Calculated properties

HSE06 gives MgGaAlSe3Te (P1) a formation energy of -0.93 eV/atom.

TM gives LuPo (R-3m) a density of states within about 0.4 eV of the Fermi level of 0.591 states/eV per atom.

N12 gives CaRhCoP2 (I-4m2) a calculated band gap of 0.00 eV.

TM gives Fe3Au5CoNi (Pm) (lattice parameters set to Fe3Pt5CoNi values) a net magnetic moment of 1.11 μB/atom.

r2SCAN gives Ag2BiSbO4 (C2) (lattice parameters set to K2BiSbO4 values) a static dielectric constant of 11.0.

LDA gives ZrPdCuTl (F-43m) a calculated band gap of 0.00 eV.

DD-RSH-CAM predicts that C17H22B10 (P-1) (at 0.5 GPa) has a calculated band gap of 3.64 eV.

PBEsol gives Mg2SnZnO4 (P2/m) (at 16 GPa) a median energy of the optical transitions of 4.750 eV.

RPA@PBEsol gives NbMo (Pm-3m) (remark: doubtful: it includes the strain energy of another functional's geometry) a formation energy of -0.12 eV/atom.

PBEsol gives CaCoNiGa2 (P4_2/mmc) a density of states within about 0.2 eV of the Fermi level of 0.544 states/eV per atom.

PET-OMAD-S+D3(BJ) (machine-learned potential) gives ordered CdS0.25Se0.5Te0.25 (P-4m2) (uniaxial strain ε = -1% along [001]) a volume of 27.7 Å³/atom.

PET-MAD-S 1.6 (machine-learned potential) gives K4OBr2 (I4/mmm) (+1% uniaxial strain along [110]) a volume of 31.6 Å³/atom. Experimentally, unstrained K4OBr2 (I4/mmm) has a volume of 31.25 Å³/atom (diffraction).

HISS predicts that C48H26N20 (P-1) (pressurized to 3 GPa) (remark: doubtful: the gap is so narrow that the bands may be crossed or inverted) has a calculated band gap of 0.12 eV.

r2SCAN gives Cr3Ge (Pm-3n) (uniaxial strain ε = -0.5% along [111]) a density of states within about 0.2 eV of the Fermi level of 0.715 states/eV per atom, an energy relative to the unstrained cell of 0.332 meV/atom and a uniaxial stress, positive in tension of -1.740 GPa.

SOGGA11 predicts that Cu2GeTe3 (Cm) has a density of states within about 0.4 eV of the Fermi level of 0.403 states/eV per atom.

SCAN gives Li2HCl (R-3m) a volume of 13.1 Å³/atom.

LDA gives V3As2 (P4/m) a density of states within about 0.4 eV of the Fermi level of 0.950 states/eV per atom, a spin polarisation near the Fermi level of 9.02 % and a largest spin moment on one atom of 1.127 μB.

PBEsol gives Cu6In2SnSb (P-6m2) a volume of 16.8 Å³/atom.

GW (G0W0@PBEsol) gives anatase-type ZrO2 (I4_1/amd) a calculated smallest direct gap of 5.980 eV. Experimentally, ZrO2 (monoclinic, P21/c) has a smallest direct gap of 5.3 eV (electron energy loss spectroscopy).

WC gives Cu3AuAg2Zn8 (Pm) (pressurized to 10 GPa) (remark: doubtful: the cell's symmetry or starting geometry may have kept it from a lower structure) a density of states within about 0.4 eV of the Fermi level of 0.220 states/eV per atom.

LDA predicts that SiF4 (C2/c) (remark: doubtful: it includes the strain energy of another functional's geometry) has a formation energy of -3.28 eV/atom.

HSE06+D3(BJ) gives C5H8NO3PS (P2_1/c) a calculated band gap of 3.60 eV.

PET-OMat-S (machine-learned potential) gives Ti5MnRh4 (P4/mmm) a shear modulus (Hill average) of 53.91 GPa, a Young's modulus (Hill average) of 147.1 GPa, an elastic constant C11 of 265.6 GPa, an elastic constant C12 of 114.2 GPa, an elastic constant C13 of 160.3 GPa and an elastic constant C33 of 228.4 GPa.

PBEsol predicts that Fe6CoSi7 (P4/mmm) has a density of states within about 0.4 eV of the Fermi level of 0.523 states/eV per atom, a spin polarisation near the Fermi level of 4.23 %, a shear modulus (Hill average) of 106.9 GPa, a Young's modulus (Hill average) of 280.8 GPa, an elastic constant C11 of 443.5 GPa and an elastic constant C12 of 157.1 GPa.

r2SCAN predicts that ordered InP0.2Sb0.8 (Cmmm) (pressurized to 1 GPa) has a lattice constant a of 5.687 Å, a lattice constant b of 23.53 Å, a lattice constant c of 4.025 Å, a density of 6.733 g/cm³, a mean distance to the nearest neighbour of 2.963 Å and a shortest distance from Sb to its first shell of neighbours of 3.015 Å.

mBEEF gives Fe2PtCoNi4 (P4/mmm) a calculated band gap of 0.00 eV.

PBEsol gives Fe5In (Cmmm) a density of states within about 0.2 eV of the Fermi level of 0.872 states/eV per atom, a spin polarisation near the Fermi level of -32.00 % and a largest spin moment on one atom of 2.483 μB.

mBEEF gives HfV2N (Cmmm) (lattice parameters set to HfTi2N values) a density of states within about 0.2 eV of the Fermi level of 0.777 states/eV per atom, a mean Fermi velocity of 2.637 10⁵ m/s, a spin polarisation near the Fermi level of 9.82 % and a largest spin moment on one atom of 0.446 μB.

HSE06+D3 predicts that ordered Sn0.75Si0.25SSe (P2/m) (-0.75% (100) biaxial strain) has a calculated band gap of 1.40 eV.

HSE06 predicts that ordered Mg0.2Zn0.8Se0.2Te0.8 (R3m) has a calculated smallest direct gap of 1.648 eV.

r2SCAN+D3(BJ) predicts that C4H11NO2S (Pmn21) has a mean electron effective mass of 0.99 m_e.

PBEsol+SOC gives Co6BGa2 (P-62m) (ferromagnetic order) a net magnetic moment of 0.68 μB/atom.